We ran r2SCAN on CrP3O9 [Cc] and found that its maximum spin magnetic moment on a single atom is 2.850 μ_B.
We ran PBE on Ru<sub>3</sub>CoTiSi<sub>10</sub> [R3m, #160] (in the unit cell of TiCoNi<sub>3</sub>Si<sub>10</sub>) and found that its average nearest-neighbor distance is 2.337 Å and its average distance from the Ru site to its 8 nearest neighbors is 2.392 Å.
When TaSi<sub>2</sub>C<sub>3</sub> [P3m1, #156] is calculated with LDA (remark: doubtful), the near-Fermi-level density of states (DOS, window half-width ≈ 0.4 eV) is 0.213 states/eV per atom.
When CuGaSSe [Cc] (at 8 GPa) is calculated with PBEsol (remark: doubtful), the shortest bond length from Ga to its first coordination sphere is 2.247 Å.
When Sn<sub>2</sub>GeSiO<sub>8</sub> [C2, #5] ((001) biaxial strain, ε = -1.5%) is calculated with PBE, the electron band mass is 0.47 mₑ.
When ZrHfCN [Cm, #8] (uniaxial strain ε = -0.8% along [100]) is calculated with LDA, the atomic volume is 11.8 Å3/atom.
When M'-YTaO4 [P2/c] is calculated with HSE06@PBE, the calculated minimum direct band gap is 6.371 eV. When YTaO4 (C2/c) is measured, the band gap is 5.0 eV (transmittance).
When Zr<sub>2</sub>Ba<sub>3</sub>S<sub>4</sub>Te<sub>3</sub> [I4mm, #107] is calculated with PBE, the atomic volume is 32.4 Å3/atom.
We ran GW (G₀W₀@PBE) on SiH [P-3m1, #164] and found that its calculated bandgap is 3.05 eV.
When SnZrSrBaO<sub>6</sub> [F-43m, #216] (uniaxial strain ε = +1.5% along [001]) is calculated with PBEsol, the atomic volume is 14.1 Å3/atom.
When VSnS4 [C2/m] (+0.8% uniaxial strain along [001]) is calculated with LDA, the near-Fermi-level density of states (DOS, window half-width ≈ 0.2 eV) is 0.565 states/eV per atom, the maximum spin magnetic moment on a single atom is 0.001 μ_B, the spin polarization ratio near the Fermi energy is 25.99 %, the E(ε) − E(0) is 0.526 meV atom⁻¹ and the uniaxial tensile stress (negative in compression) is 1.044 GPa.
We ran PET-OMAD-S+D3(BJ) (machine-learned potential) on Al<sub>2</sub>In<sub>2</sub>P<sub>3</sub>As [Amm2, #38] and found that its atomic volume is 22.7 Å3/atom.
We ran PBEsol on NaHP2O6 [R32] and found that its density is 4.133 g/cm3, its average nearest-neighbor distance is 1.717 Å, its cell parameter a is 4.618 Å, its lattice parameter c is 11.88 Å and its average distance from the Na site to its 3 nearest neighbors is 1.988 Å.
We ran PBEsol+SOC on AlGa<sub>5</sub>P<sub>4</sub>As<sub>2</sub> [Cm, #8] (-4.5% equibiaxial strain in (100), other strain components zero) and found that its calculated bandgap is 0.90 eV.
We ran SCAN on SiGe<sub>5</sub>N<sub>8</sub> [Pm, #6] and found that its electron band mass is 0.29 mₑ.
We ran PBEsol on InCu<sub>2</sub>ScO<sub>4</sub> [C2/m, #12] and found that its electron band mass is 0.52 mₑ.
When Ti<sub>2</sub>ZrBa<sub>3</sub>O<sub>9</sub> [P4mm, #99] (+3% [100] uniaxial strain, lateral dimensions fixed) is calculated with PBEsol, the average nearest-neighbor distance is 2.162 Å, the shortest bond length from O to its first coordination sphere is 1.869 Å and the distance from oxygen to the furthest atom in its first coordination sphere is 2.094 Å.
We ran PET-OMat-S (machine-learned potential) on MnNiF4 [Cmmm] and found that its G<sub>H</sub> is 34.60 GPa and its aggregate Young's modulus Y (VRH) is 92.45 GPa.
When InLiTl<sub>2</sub>Cl<sub>6</sub> [P-3m1, #164] (at a pressure of 4 GPa) is calculated with LDA, the atomic volume is 21.2 Å3/atom.
We ran PBE on TiHfSi<sub>2</sub>O<sub>8</sub> [Pm, #6] and found that its atomic volume is 9.8 Å3/atom.
When Al<sub>3</sub>Ta<sub>2</sub>C<sub>4</sub> [P6<sub>3</sub>/mmc, #194] (uniaxial strain ε = -1% along [1-100]) is calculated with PBEsol, the atomic volume is 11.0 Å3/atom.
When PdK<sub>2</sub>C<sub>2</sub> [P-3m1, #164] is calculated with GW (G₀W₀@PBE), the calculated minimum direct band gap is 2.054 eV. As measured, it has a smallest direct gap of 2.55 eV (powder, diffuse reflectance).
When WGeSi [I4mm, #107] ((001) biaxial strain, ε = +1.5%) is calculated with PBEsol, the near-Fermi-level density of states (DOS, window half-width ≈ 0.2 eV) is 0.136 states/eV per atom, the E(ε) − E(0) is 9.289 meV atom⁻¹, the average of the two in-plane principal stresses (tension taken as positive) is 6.808 GPa and the mean Fermi speed is 4.619 10⁵ m/s.
We ran PBEsol on GePbCSn [P3m1, #156] and found that its E<sub>form</sub> is 0.79 eV atom⁻¹.